First-principles data

RbNaH2O2 (space group Pm) by DFT (PBEsol) -> lattice constant a 4.214 Å, lattice constant b 4.014 Å, lattice constant c 5.914 Å, density 2.513 g/cm³, mean distance to the nearest neighbour 1.484 Å, β of the conventional cell 109.8 °
ordered In0.5Al0.5N (space group Cm), under uniaxial strain of +3.6% in the [010] direction, other dimensions fixed by DFT (r2SCAN) -> hole mass (harmonic mean over directions) 0.486 m_e, energy relative to the unstrained cell 14.07 meV/atom, uniaxial stress, positive in tension 9.682 GPa
La2IrSn4 (space group Amm2), (010) biaxial strain, ε = +2% by DFT (PBE) -> volume 28 Å³/atom
Na2Zr3Cl8 (space group R3m) by DFT (r2SCAN) -> mean electron mass 3.48 m_e
Ta5MoC6 (space group C2/m), at 5 GPa by DFT (PBEsol) -> volume 11 Å³/atom
MnHgSe2 (space group Cm), +3% uniaxial strain along [001] by PBE0 -> theoretical band gap 1.6 eV
Pb3STe2 (space group P-3m1) by PBE+U -> volume 32 Å³/atom
NiAgCu2In2 (space group P-6m2) by DFT (PBE) -> density of states within about 0.2 eV of the Fermi level 0.327 states/eV per atom
TaNbP2 (space group P4/mmm) by DFT (PBEsol) -> volume 16 Å³/atom
BaSrPdO3 (space group Imm2) by DFT (PBEsol) -> longest distance from Ba to its first shell of neighbours 2.799 Å
half-Heusler VRuSb by HSE06+SOC -> theoretical band gap 1.1 eV
ScNbO4 (space group Cmmm) by DFT (PBE) -> lattice constant a 6.693 Å, lattice constant b 6.906 Å, lattice constant c 3.129 Å, density 4.635 g/cm³, mean distance to the nearest neighbour 2.004 Å
ordered Hf0.5Ti0.5O2 (space group I41/a) by PBEsol+U -> volume 11 Å³/atom
Sr2AsH (space group P4/mmm) by DFT (PBEsol) (remark: doubtful) -> density of states within about 0.2 eV of the Fermi level 0.054 states/eV per atom
Au2GaAl3 (space group Pmmm), on the lattice of Cu2GaAl3 by PBE+D3(BJ) -> density of states within about 0.2 eV of the Fermi level 0.280 states/eV per atom
ordered TiSi0.5Ge0.5 (space group Pmmm) by DFT (PBEsol) -> energy of formation -0.6 eV/atom
ordered SnS0.5Se0.5 (space group Pmn21), at 1.5 GPa by DFT-LDA -> volume 24 Å³/atom
Pb2RuNbO6 (space group P4/mmm), in the Ba2RuNbO6 lattice by DFT (PBE) -> net moment 0.1 μB/atom
ordered W0.5Mo0.5O3 (space group P4/nmm) by SCAN (remark: doubtful) -> mean electron mass 0.25 m_e
body-centered cubic Ta, at 6 GPa by DFT (PBEsol) -> volume 17 Å³/atom; vs experimental value: Ta (Im-3m) at ambient pressure: volume = 18.01 Å³/atom (diffraction)
ordered GaSe0.75S0.25 (space group P3m1) by PET-OMat-S+D3(BJ) (machine-learned potential) -> energy of formation -0.6 eV/atom
TiSiO4 (space group P321) by DFT (r2SCAN) -> theoretical smallest direct gap 4.087 eV
MgAl3B8 (space group Pmmm), (001) biaxial strain, ε = +2.4% by DFT (PBEsol) -> theoretical band gap 0.0 eV
ordered Ge0.25Si0.75O2 (space group Immm) by DFT (PBE) -> mean electron mass 0.39 m_e